Computed values

r²SCAN+U predicts that LaBiFe2O6 (R3) has an atomic volume of 12.3 A^3/atom.
r²SCAN gives pseudo-scheelite CsReO₄ an atomic volume of 20.6 A^3/atom.
r²SCAN predicts that TlCuCd2Sb2Se4S2 (I-42m) has an atomic volume of 27.5 A^3/atom.
rev-vdW-DF2 predicts that Zr3As2Se2 (R-3m) has an atomic volume of 22.3 A^3/atom.
r²SCAN gives Zn₂Ge₅N₈ (P-42m) an atomic volume of 11.5 A^3/atom.
r²SCAN+rVV10 gives MgBe₄Se₅ (Cmc2₁) an atomic volume of 18.6 A^3/atom.
r²SCAN gives Cu2SCl (I-42d) an atomic volume of 18.6 A^3/atom.
r²SCAN predicts that NiRhBe6 (Fm-3m) has an atomic volume of 9.0 A^3/atom.
HSE06+D3 predicts that CsAgCdTe₂ (Pnma) has an atomic volume of 31.4 A^3/atom.
r²SCAN+U gives MoO₃ (P2₁) an atomic volume of 15.0 A^3/atom. As measured, MoO3 (Pnma) has a volume of 12.68 Å³/atom (diffraction).
r²SCAN+rVV10 predicts that Ag5Cd4Ga9Te20 (R3) has an atomic volume of 30.6 A^3/atom.
r²SCAN predicts that Sc₂InSe₄ (Cmcm) has an atomic volume of 23.8 A^3/atom.